Computed values

| Crystal | Symmetry | Case | Theory | Remark | Result | observed |
|---|---|---|---|---|---|---|
| NbWS4 | P-6m2 | +4.5% biaxial strain parallel to (0001) | vdW-DF2 | - | calculated band-gap energy 0.0 eV | - |
| InGaAs2 | Cm | +0.8% uniaxial strain along [010] | r2SCAN | - | calculated direct band gap 0.404 eV | unstrained Ga0.5In0.5As (alloy, F-43m): band gap 0.75 eV |
| Fe5Co3 | Im-3m | - | revTPSS | - | calculated band-gap energy 0.0 eV | - |
| VTaC2 | R-3m | +2.25% uniaxial strain along [0001] | PBE | - | cell length a 3.063 Å; c-axis lattice parameter 15.22 Å; calculated density 10.31 g/cm3; avg. NN distance r_NN 2.159 Å; minimum distance from V to its nearest neighbors 2.141 Å; distance from vanadium to the furthest atom in its first coordination sphere 2.141 Å | - |
| ordered Cd0.2Zn0.8Se | I-4m2 | - | PBEsol | - | cell length a 4.040 Å; c-axis lattice parameter 28.78 Å; calculated density 5.435 g/cm3; avg. NN distance r_NN 2.464 Å; minimum distance from Se to its nearest neighbors 2.444 Å; distance from selenium to the furthest atom in its first coordination sphere 2.614 Å | - |
| ordered Ge0.5Si0.5O2 | Cmmm | - | GW (G₀W₀@LDA) | - | calculated direct band gap 5.502 eV | - |
| WMoS2Se2 | P-6m2 | - | GFN1-xTB (tight binding) | doubtful: it relaxed to a cell whose proportions differ from the given one's by over 8% | volume 18 Å3/atom | - |
| Fe2CoPd | P-6m2 | - | SevenNet-0 (machine-learned potential) | - | volume 13 Å3/atom | - |
| In2GaAlSbAs3 | Cm | -4.5% uniaxial strain along [100] | PBEsol | - | cell length a 13.45 Å; b-axis length 4.267 Å; c-axis lattice parameter 7.432 Å; calculated density 5.306 g/cm3; avg. NN distance r_NN 2.524 Å; minimum distance from Al to its nearest neighbors 2.420 Å | - |
| α-trilithium nitride | - | +1% biaxial strain parallel to (0001) | PBEsol | without LO-TO splitting | maximum zone-center phonon frequency (no LO-TO splitting) 692 cm-1 | - |
| scandium(III) nitride | F-43m | in the GaN lattice | PBEsol | without LO-TO splitting | maximum zone-center phonon frequency (no LO-TO splitting) 694 cm-1 | ScN (Fm-3m): highest zone-centre phonon 340.7 cm⁻¹ (film, spectroscopic ellipsometry) |
| Cu2Se | Cmcm | - | PBE | - | volume 19 Å3/atom | Cu2Se (F-43m): volume 16.60 Å³/atom (diffraction) |